Calculated properties

When the (102) face of chalcopyrite zinc germanium arsenide (I-42d, no. 122) is calculated with DFT (r2SCAN), the surface energy σ is 0.7 J/m2.

When the (211) face of CaNiC2 (Amm2, no. 38) (spin-unpolarized) is calculated with DFT (r2SCAN), the surface energy σ is 1.4 J/m2.

When HfTiN (Cmmm, no. 65) is calculated with DFT (r2SCAN), the shear modulus G is 114 GPa and the Young's modulus is 290 GPa.

When Rb2NaCrF6 (Fm-3m) is calculated with r²SCAN+U (remark: the magnetic order is undecided), the net magnetic moment μ is 0.3 μ_B/atom.

When the (010) surface of Fe5Ga3Ge2 (Cmcm) is calculated with DFT (r2SCAN), the surface energy σ is 1.4 J/m2.

When yttrium oxytelluride (I4/mmm, no. 139) is calculated with DFT (r2SCAN), the calculated bandgap is 1.4 eV.

When Os2Ge3 (P-4c2, no. 116) is calculated with G₀W₀@r²SCAN, the minimum over k of E_c(k) − E_v(k) in r2SCAN-based G0W0 is 1.19 eV and the minimum direct gap minus fundamental gap from G0W0 on top of r2SCAN is 0.00 eV.

We ran DFT (r2SCAN) on the (100) face of ZrRuZn4 (F-43m, no. 216) and found that its surface energy σ is 1.9 J/m2.

When LiLaRh2As2 (P-3m1) is calculated with DFT (r2SCAN), the mass density is 7.82 g/cm3, the energy relative to competing phases is 11 meV per atom, the cohesive energy is 4.71 eV per atom and the DOS at E_F is 0.40 per eV per atom.

When the (311) face of TaZn3 (Pm-3m, no. 221) is calculated with DFT (r2SCAN), the surface energy σ is 2.2 J/m2.

When Ca3FeRhO6 (R-3c) is calculated with hybrid DFT (HSE06), the mean atomic volume is 12 Å³/atom. In experiments on Ca3FeRhO6 (R-3c), the volume is 11.94 Å³/atom (diffraction).

We ran DFT (r2SCAN) on the (101) face of Li3SrPd (I4mm, no. 107) and found that its surface energy σ is 0.5 J/m2.

We ran DFT (r2SCAN) on B1 lutetium monotelluride and found that its B_0 is 72 GPa.

We ran DFT (r2SCAN) on LiV2N3 (C2/m, no. 12) and found that its shear modulus G is 183 GPa and its Young's modulus is 437 GPa.

We ran r²SCAN with independent particles and HSE06's gap, at long wavelengths on La3Al5O12 (Ia-3d, no. 230) (gap: HSE06, wavelength: 589, thickness: 500) and found that its independent-particle refractive index in the long-wavelength limit is 1.84 and its zero-frequency birefringence at the independent-particle level is 0.000.

We ran DFT (r2SCAN) on the (102) face of Ti2NbC3 (Pnma, no. 62) and found that its surface energy σ is 1.9 J/m2.

When LTO Nd2NiO4 is calculated with r²SCAN+U (remark: 4f moments left out), the net magnetic moment μ is 0.0 μ_B/atom.

We ran DFT (r2SCAN) on La3InO6 (Cmc21, no. 36) and found that its B_0 is 119 GPa.

When the (100) face of CoAl2 (Fd-3m, no. 227) (spin-unpolarized) is calculated with DFT (r2SCAN), the work function Φ is 4.4 eV.

We ran AFQMC on cohesion (with the RPA's size correction) on NaAlP (C2/m, no. 12) and found that its AFQMC cohesive energy is 3.29 eV per atom and its proportion of the cohesion energy arising from correlation effects is 41 %.

When dihafnium nitride (Pnnm, no. 58) is calculated with DFT (r2SCAN), the mass density is 13.41 g/cm3, the energy relative to competing phases is 5 meV per atom, the cohesive energy is 7.19 eV per atom and the DOS at E_F is 0.38 per eV per atom.

We ran r²SCANh on Rb4As2S5 (Cc) and found that its relative mass taken up as O2 in the first step is 2.0 %.

When CsNaCdS2 (I-4m2, no. 119) is calculated with DFT (r2SCAN), the shear modulus G is 13 GPa and the Young's modulus is 33 GPa.

We ran hybrid DFT (HSE06) on Rb2KAlO3 (C2/m, no. 12) and found that its calculated min. direct gap is 4.37 eV.

When the (001) face of MnZnSb (P21/m, no. 11) is calculated with DFT (r2SCAN), the work function Φ is 4.3 eV.

We ran DFT (r2SCAN) on the (10-12) face of RuIr (P-6m2, no. 187) and found that its surface energy σ is 3.2 J/m2.

We ran r²SCAN+rVV10 on (HPOCl3)(AsF6) (Pnma, no. 62) and found that its net magnetic moment μ is 0.0 μ_B/atom.

When the (211) face of Ca4As2S (I-42d, no. 122) is calculated with DFT (r2SCAN), the surface energy σ is 0.8 J/m2.

When the (21-30) face of α-Al4SiC4 is calculated with r²SCAN+rVV10, the surface energy σ is 2.2 J/m2.

We ran DFT (r2SCAN) on the (010) face of Ca2Cd3Sn6 (Cmcm, no. 63) and found that its work function Φ is 4.1 eV.

We ran r²SCAN+DMFT at 600 K, paramagnetic on CdNi2TeO6 (R3, no. 146) and found that its largest DMFT instantaneous local moment m_inst along the spin quantisation axis is 1.92 μB, its largest persistent on-site moment along one axis in the paramagnetic DMFT solution is 1.89 μB and its PM-phase electronic gap within DMFT is 2.7 eV.

When NaAgF2 (R-3m, no. 166) is calculated with DFT (r2SCAN), the B_0 is 62 GPa.